formula & symmetry & system & theory & remark & result & observed \\
\hline
O9Pb3TaTi2 & P-3m1 & with the lattice vectors of Ba3TaTi2O9 & DFT-LDA & - & density of states within about 0.4 eV of the Fermi level 0.261 states/eV per atom & - \\
TiTa2Ge2 & P4/mbm & - & WC & - & density of states within about 0.2 eV of the Fermi level 0.346 states/eV per atom & - \\
zircon-type scandium vanadate & I41/amd & uniaxial strain ∥ [001]: -3.6% & HSE06 hybrid DFT & - & calculated smallest direct gap 4.401 eV; median energy of the optical transitions 8.682 eV; energy relative to the unstrained cell 13.76 meV/atom; uniaxial stress, positive in tension -10.73 GPa & unstrained ScVO4 (I41/amd): optical gap 3.49 eV (77 K, lowest band of the luminescence excitation spectrum) \\
MnRuV4 & P4/mmm & applied [100]–[001] shear of +4.5% & PET-MAD-S 1.6 (machine-learned potential) & - & energy relative to the unstrained cell 6.421 meV/atom; shear stress 3.637 GPa & - \\
LuNaRhSb & F-43m & - & HSE06 hybrid DFT & - & calculated band gap 0.30 eV & - \\
Co2Ni3Cu2Al7 & Amm2 & -2% biaxial strain in the (010) plane & MACE-MPA-0 (machine-learned potential) & - & volume 11.8 Å³ per atom & - \\
Hf3Pb2 & P4/mbm & - & HSE06 hybrid DFT & - & calculated band gap 0.00 eV & - \\
Cd2P4PbSi & I-42m & - & PET-OMat-S (machine-learned potential) & - & formation energy -0.05 eV per atom & - \\
Ca4Cu5Ga2Zn & Amm2 & - & HSE06 hybrid DFT & doubtful: it includes the strain energy of another functional's geometry & formation energy -0.23 eV per atom & - \\
GeNi6Ru2Si3 & Pm & ε_biax = +0.5% in the (100) plane & r2SCAN meta-GGA & - & volume 11.7 Å³ per atom & - \\
Mg4Pb3S6Se & R3m & - & HSE06 hybrid DFT & - & volume 27.9 Å³ per atom & - \\
Ru3Si & Fm-3m & - & DFT-LDA & - & density of states within about 0.2 eV of the Fermi level 1.700 states/eV per atom; mean Fermi velocity 2.016 10⁵ m/s; spin polarisation near the Fermi level 6.67 %; largest spin moment on one atom 0.507 μB & - \\
N3NbTaTi & P3m1 & 3 GPa & r2SCAN meta-GGA & - & change in volume -0.928 % & - \\
C6H8Cl2N2Ni & P2/c & 3 GPa & rVV10 & - & volume 9.7 Å³ per atom & - \\
MoRh & P4/mmm & ε_biax = -2.4% in the (001) plane & PET-OMat-S (machine-learned potential) & - & energy relative to the unstrained cell 25.38 meV/atom; mean in-plane stress, positive in tension -11.74 GPa & - \\
O6Sr2TiZr & P4/mmm & - & GW (G0W0 from r2SCAN) & - & calculated smallest direct gap 3.997 eV; median energy of the optical transitions 9.375 eV & - \\